Computed values

OsTlO3 (space group R-3)
functional: r2SCAN+rVV10
total magnetic moment per atom: 0.00 μ_B/atom

GaNi5Se2 (space group I4/mmm)
functional: r2SCAN+rVV10
total magnetic moment per atom: 0.00 μ_B/atom

NbH2P2O6 (space group P-1)
functional: r2SCAN+rVV10
total magnetic moment per atom: 0.00 μ_B/atom

Sn2MnBr6 (space group C2/m)
functional: r2SCAN+U+rVV10
total magnetic moment per atom: 0.00 μ_B/atom

V6O13 (space group Fmmm)
functional: r2SCAN+U
total magnetic moment per atom: 0.00 μ_B/atom

Mn2LaCa2O7 (space group Cmcm)
functional: DFT-r2SCAN
total magnetic moment per atom: 0.00 μ_B/atom

ZnNiP4O12 (space group C2/c)
functional: r2SCAN+U
total magnetic moment per atom: 0.00 μ_B/atom

FeMg3Cl8 (space group C2/m)
functional: r2SCAN+U+rVV10
total magnetic moment per atom: 0.00 μ_B/atom

Ni2Fe3SnP6O24 (space group R3)
functional: DFT-r2SCAN
total magnetic moment per atom: 0.50 μ_B/atom

orthorhombic TiGdO3
functional: DFT-r2SCAN
total magnetic moment per atom: 1.20 μ_B/atom
measured: saturation moment per atom = 1.216 μB (single crystal, 5 K, vibrating-sample magnetometry at 9 T)

EuCaI4 (space group P2/m)
functional: r2SCAN+rVV10
total magnetic moment per atom: 1.17 μ_B/atom

trititanium pentoxide (space group P2/c)
functional: r2SCAN+U
total magnetic moment per atom: 0.00 μ_B/atom

RbNpBr6 (space group C2/m)
functional: r2SCAN+rVV10
total magnetic moment per atom: 0.00 μ_B/atom

Sc12Ni6Ge (space group Im-3)
functional: DFT-r2SCAN
total magnetic moment per atom: 0.04 μ_B/atom

FeTi2P3O12 (space group R-3c)
functional: r2SCAN+U
total magnetic moment per atom: 0.28 μ_B/atom

YbEuH2I2 (space group P4mm)
functional: r2SCAN+rVV10
total magnetic moment per atom: 1.17 μ_B/atom

V2LuO6 (space group P-1)
functional: r2SCAN+U
total magnetic moment per atom: 0.00 μ_B/atom

MgV4O10·4H2O (space group P-1)
functional: r2SCAN+U
total magnetic moment per atom: 0.07 μ_B/atom

half-Heusler PtMnSb
functional: DFT-r2SCAN
total magnetic moment per atom: 1.39 μ_B/atom
measured: saturation moment per atom = 1.33 μB (C1_b half-Heusler)

In2EuP2 (space group P63/mmc)
functional: r2SCAN+rVV10
total magnetic moment per atom: 1.40 μ_B/atom
measured: saturation moment per atom = 1.408 μB (hexagonal layered Zintl phase, single crystal, magnetization)

MnF4 (space group Cmce)
functional: r2SCAN+U+rVV10
total magnetic moment per atom: 0.00 μ_B/atom

EuC6 (space group P63/mmc)
functional: DFT-r2SCAN
total magnetic moment per atom: 0.00 μ_B/atom

YGd3O6 (space group R-3)
functional: DFT-r2SCAN
total magnetic moment per atom: 0.00 μ_B/atom

V2Se3 (space group P21/m)
functional: DFT-r2SCAN
total magnetic moment per atom: 0.00 μ_B/atom